With r2SCAN, we obtain for RuGe (P63/mmc, No. 194) (wurtzite starting geometry) a V/N of 18 Å³ per atom.
Calculations on TaV6N7 (R-3, No. 148) with r2SCAN yield a V/N of 9 Å³ per atom.
With rev-vdW-DF2, we obtain for quartz (SiO2) (P3121, No. 152) a V/N of 12 Å³ per atom. When SiO2 (P3121) is measured, the volume is 12.58 Å³/atom (298 K, diffraction).
With LDA, we obtain for bcc Fe a V/N of 10 Å³ per atom. Experiment gives it a volume of 11.78 Å³/atom (diffraction).
With PET-OMat-S (machine-learned potential), we obtain for TiVO4 (Cmmm, No. 65) a V/N of 11 Å³ per atom.
With PBEsol, we obtain for RuCoSnAl (P4mm) a V/N of 14 Å³ per atom.
With PET-OMAD-S+D3(BJ) (machine-learned potential), we obtain for Ti2Sn3S5Se5 (P3m1, No. 156) a V/N of 21 Å³ per atom.
With Stillinger-Weber (force field), we obtain for wurtzite HgS (P63mc) a V/N of 25 Å³ per atom. When HgS (F-43m) is measured, the volume is 25.05 Å³/atom (diffraction).
Calculations on LaNiC2 (Amm2, No. 38) with PBE yield a V/N of 14 Å³ per atom.
With PET-OMat-S+D3(BJ) (machine-learned potential), we obtain for MnO2 (P42nm, No. 102) ((001)-plane biaxial strain: -1%) a V/N of 9 Å³ per atom. As measured, unstrained MnO2 (P42/mnm) has a volume of 9.24 Å³/atom (diffraction).
Calculations on ScAlN2 (P4/mmm) (+1% biaxial strain in the (001) plane) with PBE yield a V/N of 10 Å³ per atom.
Calculations on 4H-SnS2 ((0001)-plane biaxial strain: +0.8%) with PBE+D3(BJ) yield a V/N of 23 Å³ per atom.